Simulation summary

As3 Cs2 K2 Mg4 Sb1 (space group I4mm), -1.5% biaxial strain in the (001) plane
functional: optB88-vdW
volume: 30.1 Å³ per atom

Mg4 Pb2 S1 Se5 (space group C2/m)
functional: HSE06 hybrid DFT
volume: 22.8 Å³ per atom

Al1 Ga2 N1 P2 (space group I-4m2), -3.6% biaxial strain in the (001) plane
functional: rSCAN
volume: 16.5 Å³ per atom

Ge (space group P43212), +1.5% biaxial strain in the (001) plane
functional: DFT-LDA
volume: 20.4 Å³ per atom
lab value: unstrained Ge (P43212): volume 20.45 Å³/atom (diffraction)

LaYAuGe (lanthanum yttrium gold germanide) (space group Amm2)
functional: optB86b-vdW
volume: 25.4 Å³ per atom

Al2 Ga1 P2 Sb1 (space group Imm2)
functional: PET-OMat-S (machine-learned potential)
volume: 23.7 Å³ per atom

cubic BaFeO3 (space group Pm-3m), at 6 GPa
functional: HSE06 hybrid DFT
volume: 11.8 Å³ per atom
lab value: BaFeO3 (R3m) at ambient pressure: volume 13.08 Å³/atom (293 K, diffraction)

Si1 Sn1 (space group R-3m)
functional: OFR2
volume: 26.7 Å³ per atom

Ag1 Al4 Au4 Sr2 Zn1 (space group C2/m), at 2 GPa
functional: WC
volume: 20.2 Å³ per atom

As3 B5 N2 (space group R3m), at 3 GPa
functional: r2SCAN meta-GGA
volume: 10.4 Å³ per atom

Br1 I3 Mg2 (space group Pm), +1.5% uniaxial strain along [010]
functional: MACE-MPA-0+D3(BJ) (machine-learned potential)
volume: 32.9 Å³ per atom

intermetallic TiAuZnIn (space group F-43m)
functional: SCAN+rVV10
volume: 16.9 Å³ per atom

TaNiSi (tantalum nickel silicide) (space group F-43m), at 20 GPa
functional: AM05
volume: 13.5 Å³ per atom

Hg2 Mg1 Se1 Te2 (space group P3m1)
functional: r²SCAN+D3(BJ)
volume: 32.3 Å³ per atom

Ge1 Hf1 O6 Sn1 (space group P312)
functional: r2SCAN meta-GGA
volume: 11.2 Å³ per atom

HgPb3Se4 (space group P-43m)
functional: DFT (PBEsol)
volume: 36.4 Å³ per atom

intermetallic TaPd6Al (space group P4/mmm)
functional: TM
volume: 14.7 Å³ per atom

B1 Na1 S4 Si1 (space group I-4)
functional: r2SCAN meta-GGA
volume: 20.1 Å³ per atom

Cu4 S6 Si1 Sn1 (space group Cm), -2.4% biaxial strain in the (001) plane
functional: HSE06 hybrid DFT
volume: 18.5 Å³ per atom

Ge3 Si2 (space group Imma)
functional: DFT-LDA
volume: 20.8 Å³ per atom

β-selenious anhydride, -0.8% biaxial strain in the (001) plane
functional: optB88-vdW
volume: 14.3 Å³ per atom
lab value: unstrained SeO2 (P42/mbc): volume 14.58 Å³/atom (139 K, diffraction)

Ag2 Hg1 Pb1 S2 Te2 (space group Fmm2)
functional: HSE12+SOC
volume: 29.7 Å³ per atom

Sr2CdAsSb (space group Cmc21)
functional: PET-OMat-S (machine-learned potential)
volume: 32.1 Å³ per atom

Sc2GaN3 (scandium gallium nitride) (space group Pmmm)
functional: DFT (PBEsol)
volume: 10.7 Å³ per atom